Computed values

Hg₈SeS₃Te₄ (C2, monoclinic)
functional: PET-OMat-S (machine-learned potential)
enthalpy of formation: -0.1 eV atom⁻¹

CdMg3S3Se (Amm2)
functional: DFT-r2SCAN
enthalpy of formation: -1.4 eV atom⁻¹

Zr₂TiSe₃Te₃ (P3m1, trigonal)
functional: DFT (LDA)
reflectance at 589 nm: 42.38 %
refractive index at a wavelength of 589 nm: 2.631
k (589 nm): 2.254
refractive index at a wavelength of 193 nm: 1.718
k (193 nm): 1.718

YGaO₃ (R3c, rhombohedral)
functional: DFT (LDA)
remark: doubtful: it includes the strain energy of another functional's geometry
enthalpy of formation: -3.0 eV atom⁻¹

Ca₂SnSiP₄ (I4̄, tetragonal)
functional: DFT-HSE06
enthalpy of formation: -0.6 eV atom⁻¹

Sr₂IrPt₃In₄ (P4̄m2, tetragonal), at a pressure of 6 GPa
functional: DFT-PBEsol
calculated band gap: 0.0 eV

MnAu₆Li (C2/m, monoclinic)
functional: DFT-PBEsol
enthalpy of formation: -0.2 eV atom⁻¹

TiNi₆Zn (P6̄m2, hexagonal)
functional: DFT-r2SCAN
enthalpy of formation: -0.2 eV atom⁻¹

ilmenite-type magnesium metagermanate (R3̄, rhombohedral), ε = +1% along [0001], all other strain components zero
functional: r2SCAN+rVV10
direction-averaged hole mass mh (harmonic mean): 1.799 mₑ

B2 WMo, (001)-plane biaxial strain: +2%, cell clamped out of plane
functional: TPSS
calculated band gap: 0.0 eV

CrCoCuIn (P4/nmm)
functional: DFT-PBEsol
enthalpy of formation: 0.2 eV atom⁻¹

C₂H₄S₂ (Pna2₁, orthorhombic)
functional: PBEsol+D3(BJ)
conduction-band effective mass: 2.40 mₑ

AuCuIn₂ (P6̄m2, hexagonal)
functional: PET-OMat-S (machine-learned potential)
lowest q = 0 optical phonon frequency ν_opt (minus sign if imaginary): 44.06 cm^-1

AgPd₂Zn (P4/mmm, tetragonal), P4/mmm before relaxation
functional: DFT-PBEsol
atomic volume: 15 Å³/atom

Zr₂Pt₂GaBi (I4̄2d, tetragonal), (110) in-plane biaxial strain of +2%
functional: DD-r2SCANH+SOC
calculated band gap: 1.0 eV

La₂Y₃LuO₉ (P3m1, trigonal), (101̄0) in-plane biaxial strain of -1.6%
functional: HSE06+BSE
refractive index at 589 nm including excitonic effects: 2.151

lead(II) zirconate (PbZrO₃) (Amm2, orthorhombic), +0.75% uniaxial strain parallel to [001]
functional: DFT-HSE06
atomic volume: 15 Å³/atom
measured: unstrained PbZrO3 (Amm2): volume = 14.36 Å³/atom (diffraction)

MgCd₅ZnTe₇ (R3m, rhombohedral), ε = +2% along [112̄0], all other strain components zero
functional: PET-OMAD-S (machine-learned potential)
elastic strain energy: 2.413 meV per atom
uniaxial stress (tension positive): 1.168 GPa

KH₂PO₃S (Cm, monoclinic), (001) in-plane biaxial strain of +3%
functional: GW (G0W0@PBE)
calculated minimum vertical band gap: 7.255 eV

C₅₂H₄₆O₄ (P1̄, triclinic), at a pressure of 2 GPa
functional: rVV10
unit-cell parameter a: 8.375 Å
lattice parameter b: 8.896 Å
c-axis length: 11.41 Å
ρ: 1.453 g/cm³
average nearest-neighbour interatomic distance: 1.135 Å
shortest H–neighbor distance in the first coordination shell: 0.998 Å
measured: C52H46O4 (P-1): a = 8.924, b = 9.155, c = 11.963 Å (single crystal, 100 K, single-crystal X-ray diffraction, on the paper's own axes)

Ga2Al3P5 (Cm)
functional: DFT-HSE06
calculated minimum vertical band gap: 2.798 eV

Ta₃NbRu₄ (I4/mmm, tetragonal), +1.6% uniaxial strain parallel to [110]
functional: PET-MAD-S 1.6 (machine-learned potential)
elastic strain energy: 1.851 meV per atom
uniaxial stress (tension positive): 1.967 GPa

scheelite-type barium tungsten oxide (I4₁/a, tetragonal), +4.5% [001]/[110] shear strain
functional: DFT-PBEsol
calculated band gap: 4.6 eV

tetragonal pentaerythritol (C₅H₁₂O₄), at a pressure of 2 GPa
functional: DFT (LDA)
direction-averaged hole mass mh (harmonic mean): 2.485 mₑ